HSE06 run on YOF (space group P21/c) finished: calculated electronic band gap = 6.70 eV [measured: YOF (R-3m): band gap = 7.2 eV (powder)]
HSE06 run on cubic AuScBa2O6 (space group Fm-3m) (remark: doubtful) finished: hole effective mass (harmonic mean over directions) = 3.378 m_0
PBEsol run on cubic PdRb2H6 (space group Fm-3m), +1.6% strain applied along the [110] axis (remark: without LO-TO splitting) finished: highest optical phonon frequency at Γ = 1949 cm⁻¹
HSE06 run on BaNiO3 (space group P63mc) finished: calculated electronic band gap = 3.16 eV
HSE06 run on Rb2ZrBr6 (space group Fm-3m), on the lattice of Rb2ZrCl6 finished: mean nearest-neighbour distance = 2.836 angstrom, mean first-shell distance at the Br site = 2.599 angstrom
HSE06 run on tetragonal Ga2MgSe4 (space group P-42m) (remark: doubtful) finished: hole effective mass (harmonic mean over directions) = 0.769 m_0
optB88-vdW run on trigonal TiTaSiC3 (space group P3m1) finished: E_f = -0.12 eV/atom
PET-OMAD-S (machine-learned potential) run on hexagonal GaMo4C2As (space group P-6m2) finished: mean atomic volume = 13.1 Å^3/atom